Simulation summary

At the rVV10 level, L12 Rh3Ta shows a volume of 15.1 Å³ per atom. Experimentally, it has a volume of 14.38 Å³/atom (diffraction).
According to revPBE+D3, Heusler SnTiCo2 has a volume of 13.4 Å³ per atom. In the lab, it shows a volume of 13.96 Å³/atom (diffraction).
At the HSEsol level, ZnB12O24H10 in P2_1/c, No. 14 shows a volume of 8.8 Å³ per atom. Experimentally, ZnB12O24H10 (P21/c) has a volume of 8.94 Å³/atom (296 K, diffraction).
At the revTPSS level, Na2Be4(B2O5)(BO3)2 in P1 shows a volume of 9.8 Å³ per atom.
According to revPBE+D3, NaTl-type InLi has a volume of 18.8 Å³ per atom. Experimentally, InLi (Fd-3m) has a volume of 19.53 Å³/atom (diffraction).
At the optB88-vdW level, WCaO4 in I4_1/a, No. 88 shows a volume of 13.1 Å³ per atom. Measurements on it find a volume of 13.04 Å³/atom (298 K, diffraction).
According to DFT (LDA), AuRbCl4 in C2/c, No. 15 has a volume of 26.0 Å³ per atom. Experiment gives it a volume of 29.33 Å³/atom (diffraction).
At the r2SCAN+D4 level, C15 Pt2Ho shows a volume of 18.2 Å³ per atom. In the lab, Pt2Ho (Fd-3m) shows a volume of 18.19 Å³/atom (diffraction).
At the optB86b-vdW level, β-Pt3Nb shows a volume of 15.7 Å³ per atom. When it is measured, the volume is 15.35 Å³/atom (diffraction).
At the r2SCAN+D3 level, Al2Be3Si6O18 beryl shows a volume of 11.6 Å³ per atom. Measurements on it find a volume of 11.64 Å³/atom (diffraction).
At the PBE0 level, EuTiO3 in Pm-3m shows a volume of 11.8 Å³ per atom. As measured, EuTiO3 (Pm-3m) has a volume of 11.91 Å³/atom (diffraction).
At the r2SCAN0 level, LuSi in Cmcm, No. 63 shows a volume of 20.0 Å³ per atom.
At the OFR2 level, 2H-SnS2 in P-3m1, No. 164 shows a volume of 23.5 Å³ per atom.
According to hybrid DFT (HSE06), BaSm2CuO5 in Pnma has a volume of 14.4 Å³ per atom. In experiments on BaSm2CuO5 (Pnma), the volume is 14.42 Å³/atom (diffraction).
According to revPBE, CuCs2Cl4 in Pnma, No. 62 has a volume of 39.3 Å³ per atom. In experiments on it, the volume is 32.85 Å³/atom (diffraction).
According to hybrid DFT (HSE06), wolframite InTaO4 in P2/c has a volume of 12.1 Å³ per atom. Measurements on it find a volume of 11.98 Å³/atom (diffraction).